DFT results

Ga24OsB7N32 (P1) by r2SCAN meta-GGA (remark: the magnetic order is undecided) -> net moment 0.0 μB per atom
MgAs2O6 (P-31m) by r²SCAN+U -> density 5.01 g/cm³, energy above competing phases -49 meV/atom
barium lanthanum oxide Ba₃La₄O₉ (R3), La-site Sr by the study of a defect (r²SCAN, along one configuration coordinate) -> width of the defect's emission band at half its height, at 300 K 0.61 eV, defect's Huang-Rhys factor 26.8
Fe5GaAl4 (P4/mmm), (001) surface by RPBE -> adsorption energy of N by RPBE -0.31 eV
bismuth selenide Bi₈Se₃ (R-3m), neutral Bi vacancy, Bi-rich chemical potentials by r²SCAN+rVV10 -> defect formation energy 0.5 eV
intermetallic Sc₄Ni₂In₅ (P2/m) by r2SCAN meta-GGA -> density 6.48 g/cm³, energy above competing phases 10 meV/atom, cohesive energy 3.94 eV/atom, states at Fermi level 0.55 per eV per atom
half-Heusler TiCoSb by r2SCAN meta-GGA -> density 7.57 g/cm³, energy above competing phases -280 meV/atom, cohesive energy 4.64 eV/atom
Pd5PbSe2 (I4/mmm) by r2SCAN meta-GGA -> net moment 0.0 μB per atom
Al2AsP (P-4m2) by DD-r²SCANH with spin-orbit coupling -> excess of the least direct gap over the band gap by DD-r2SCANH 0.23 eV
uranium iridium germanide UIrGe (Pnma) by r²SCAN+rVV10 -> calculated band gap 0.0 eV [expt.: band gap = 0 eV (a metal, no gap)]
CdCN₂ (R-3m) by r2SCAN meta-GGA -> elongation of the equilibrium shape 1.67, flatness of the equilibrium shape 1, share of the equilibrium shape on its main form of face 100 %, mean surface energy of the equilibrium shape 0.41 J/m², formation energy of a 5 nm particle 0.033 eV per atom, sphericity of the equilibrium shape 0.766
indium aluminum sulfide InAlS₃ (P6₁), (11-20)-oriented surface by band alignment (HSE06, as a correction to r²SCAN+rVV10) -> limiting barrier from CdTe by HSE06 0.53 eV, barrier for holes from CdTe by HSE06 at the most stable face 1.37 eV, barrier for electrons from CdTe by HSE06 at the most stable face 0.53 eV
lanthanum silver fluoride LaAg₅F₈ (I-4m2) by r2SCAN meta-GGA -> bulk modulus 75 GPa
bismuth indium selenide BiInSe₃ (R3m) by G₀W₀@r²SCAN -> calculated band gap by G0W0 1.05 eV [expt.: BiInSe3 (alloy, R-3m): band gap = 0.85 eV (film, optical)]
strontium bismuth oxide SrBi₂O₆ (P-31m) by GGA-PBEsol -> net moment 0.0 μB per atom
intermetallic SrAg₂Bi₂ (112) (P4/nmm) by r2SCAN meta-GGA -> adsorption energy of O by r2SCAN 0.453 eV, adsorption energy of OOH by r2SCAN 2.57 eV, adsorption energy of O less that of OOH by r2SCAN -2.12 eV
molybdenum iron silicide MoFeSi (Pnma) by r2SCAN meta-GGA -> bulk modulus 207 GPa
Ge₃As₂Te₆ (R-3m) by r²SCAN+D4 -> volume 27 Å³ per atom
Cu2ZnSiTe2Se2 (C2), V on Si's site by the study of a defect (r²SCAN, against HSE06's band edges) -> defect's formation energy in mid-gap, under the growth that favours it 1.10 eV
B19 WIr by r2SCAN meta-GGA -> bulk modulus 359 GPa
intermetallic MgAg₇Zn₄ (100) (Cmmm) by RPBE -> adsorption energy of whole O2 in RPBE -1.25 eV
AgMnVO4 (Pnma) by r²SCAN+rVV10 -> energy of formation -2.0 eV per atom
ZnPSeS₂ (C2/m) by r²SCAN+D4 -> volume 21 Å³ per atom
Ag₄P₂S₇ (C2/c) by r2SCAN meta-GGA -> calculated band gap 2.2 eV